tetragonal MnAlSi in I4mm was studied in r2SCAN+rVV10, where its magnetization M equals 0.0 μ_B/atom.

ilmenite-type CuVO3 in R-3 was studied in r2SCAN+U, where its calculated minimum direct band gap equals 1.13 eV.

Within r2SCAN, quasi-harmonic to first order, orthorhombic BeGaBO4 in I212121 is found to have a r2SCAN-calculated average linear thermal expansivity at T = 300 K of 3.2 ppm/K, an average linear thermal expansion coefficient from 300 to 1000 K calculated with r2SCAN of 5.6 ppm/K, an average Grüneisen parameter at 300 K (r2SCAN) of 0.67 and a r2SCAN thermal pressure coefficient at 300 K of 1.92 MPa/K.

Within r2SCAN meta-GGA, cubic TiAuTl in F-43m is found to have a calculated Eg of 0.4 eV.

Within r2SCAN meta-GGA, Co4N in Pm-3m is found to have a V/N of 10 Å³ per atom.

monoclinic La2NiRuO6 in P21/c was studied in r2SCAN meta-GGA, where its V/N equals 12 Å³ per atom. Measurements on La2NiRuO6 (P21/c) find a volume of 12.25 Å³/atom (diffraction).

triclinic LiAuGe2Cl6 in P1 was studied in r2SCAN meta-GGA (remark: with a line 79% as strong at 227 cm⁻¹), where its Raman shift of the strongest line from 120 to 400 cm⁻¹ equals 220 cm^-1.

triclinic SrHfV2O8 in P-1 was studied in r2SCAN+U, where its V/N equals 12 Å³ per atom.